DFT results

Crystal & Space group & System & Theory & Volume [Å³ per atom] & lab value \\
\hline
SnMgSe2 & R-3m & - & PET-MAD-S 1.6 (machine-learned potential) & 24 & - \\
cubic InP & No. 216 & (001) biaxial strain, ε = +2.4% & Vashishta (force field) & 26 & unstrained InP (F-43m): volume 25.03 Å³/atom (diffraction) \\
rhombohedral CdMgTe$_{2}$ & No. 160 & - & PET-OMat-S (machine-learned potential) & 35 & - \\
In3Ga2P2As3 & R3m & -0.5% biaxial strain in the (0001) plane & PBEsol & 25 & - \\
orthorhombic NbO$_{4}$V & No. 65 & - & MACE-MPA-0 (machine-learned potential) & 12 & - \\
Pb2InVO6 & Pmm2 & +1% biaxial strain in the (001) plane & LDA & 14 & - \\
rhombohedral InN$_{2}$Sc & No. 166 & - & PBEsol & 12 & - \\
rhombohedral Pb$_{2}$SSe & No. 166 & - & PBE & 28 & - \\